Formula	Space group	measured	Functional	V/N [Å³ per atom]
palmierite-type Ba3Nb2O8	-	volume = 17.29 Å³/atom (diffraction)	r²SCAN	17.4
orthorhombic Bi1 O3 Sc1	Pnma	Bi1 O3 Sc1 (C2): volume = 13.73 Å³/atom (diffraction)	r²SCAN	13.8
Zr3NiSb7	Pnma	volume = 22.50 Å³/atom (295 K, diffraction)	r²SCAN	22.9
CsScIr5Si2	P4/mmm	-	r²SCAN	20.0
trigonal Al1 N12 Sc4 Y7	P3m1	-	r2SCANh	13.2
orthorhombic Cd1 Cl2	Pnnm	Cd1 Cl2 (R-3m): volume = 24.94 Å³/atom (diffraction)	r2SCAN+rVV10	24.3
HgPt17S36	P-3m1	-	HSE06+D3	16.8
monoclinic Bi11 Gd1 Ge12 Te36	C2	-	r2SCAN+rVV10	34.1